First-principles data

## tetragonal Ge$_2$Si (space group I$\bar{4}$m2)
PBEsol results
calculated smallest direct gap: 0.435 eV

## hexagonal PF$_5$ (space group P6$_3$/mmc), at 1.5 gigapascals
vdW-DF2 results
calculated smallest direct gap: 6.839 eV

## Ba2SeS2 (space group C2/m)
r2SCAN+D4 results
calculated smallest direct gap: 1.975 eV

## MgLa2GeO6 (space group R-3)
ωB97X results
calculated smallest direct gap: 11.50 eV

## triclinic ordered InAl$_{0.5}$Ga$_{0.5}$BP$_3$ (space group P1)
HSE06 results
calculated smallest direct gap: 1.468 eV

## RbIn4I5 (space group I4/m), +1.5% biaxial strain in the (001) plane
mTASK results
calculated smallest direct gap: 3.664 eV

## rhombohedral CuSiPS (space group R3m), constrained to the CuSiAsS lattice
B3PW91 results
calculated smallest direct gap: 1.676 eV

## monoclinic TiPbO$_3$ (space group P2$_1$/m)
r²SCAN results
calculated smallest direct gap: 3.384 eV

## trigonal PtTiSSe$_3$ (space group P3m1)
HSE06 results
remark: doubtful
calculated smallest direct gap: 0.840 eV

## rhombohedral CaNaSeCl (space group R3m), constrained to the NaSrSeCl lattice
DD-r2SCANH results
calculated smallest direct gap: 4.722 eV

## rhombohedral ordered Cd$_{0.25}$Zn$_{0.75}$Se (space group R3m)
HSE06 results
calculated smallest direct gap: 1.861 eV
expt.: Cd0.25Zn0.75Se (alloy, F-43m): band gap 2.46 eV (film, 15 K, photoluminescence)

## monoclinic HgCN$_2$ (space group P2$_1$/c), uniaxial strain ∥ [001]: +2.4%
DD-RSH-CAM results
calculated smallest direct gap: 4.313 eV

## rhombohedral SrGeF (space group R$\bar{3}$m)
HSE06 results
calculated smallest direct gap: 1.119 eV

## 9R perovskite BaSiO$_3$
AM05 results
calculated smallest direct gap: 3.737 eV

## trigonal PtLaAsO$_6$ (space group P312)
r²SCAN results
calculated smallest direct gap: 2.943 eV

## SrAlInSnO6 (space group R3), -2% biaxial strain in the (11-20) plane
HLE16 results
calculated smallest direct gap: 4.160 eV